Within PBEsol, Au5Sr (space group No. 191) (remark: doubtful: the k-mesh, or the interpolation on it, may be too coarse) is found to have a cell parameter a of 5.571 Å, a cell parameter along the c axis of 4.603 Å, a ρ_calc of 14.39 g/cm3, a mean nearest-neighbour (NN) spacing of 2.865 Å and an avg. distance from Sr to its 18 NNs of 3.481 Å. In the lab, it shows a = 5.627, c = 4.616 Å (diffraction). Within LDA, the (110) surface of Pt2Mo-type VNi2 (space group Immm) (8.1 Å film) is found to have a calculated band gap of 0.00 eV. The (111) face of Cu3Au-type NaPb3 (16.8 Å thick) was studied in PET-OMAD-S (machine-learned potential), where its γ_surf equals 0.28 J/m². Within PBE, F2HIn (space group No. 123) is found to have a cell parameter a of 4.256 Å, a cell parameter along the c axis of 3.704 Å, a ρ_calc of 3.806 g/cm3, a mean nearest-neighbour (NN) spacing of 1.990 Å and an avg. distance from F to its 2 NNs of 2.128 Å.